Computed values

face-centered cubic Co was studied in GGA-PBE, where its elastic constant C12 equals 172.2 GPa, its elastic constant C44 equals 144.3 GPa and its largest spin moment on one atom equals 1.670 μB. When Co (Fm-3m) is measured, the C12 is 160 GPa (298 K) and the C44 is 92 GPa (298 K). When Co (cubic close-packed (fcc), nanocrystalline, Fm-3m) is measured, the ordered moment is 1.8 μB (film, 21.6 nm, for Co, 300 K, SQUID magnetometry). fcc Ni was studied in DFT-LDA, where its elastic constant C12 equals 208.3 GPa, its elastic constant C44 equals 159.0 GPa, its largest spin moment on one atom equals 0.634 μB, its Poisson's ratio (Hill average) equals 0.305, its longitudinal speed of sound in a polycrystal equals 6.483 km/s and its transverse speed of sound in a polycrystal equals 3.436 km/s. As measured, it has a C12 of 153 GPa (298 K), a C44 of 125 GPa (single crystal, 300 K), an ordered moment of 0.6 μB (fcc, for Ni, 0 K, neutron diffraction), a Poisson's ratio of 0.31 (fcc), a longitudinal speed of sound of 5850 m/s and a transverse speed of sound of 2990 m/s, or 2.99 km/s.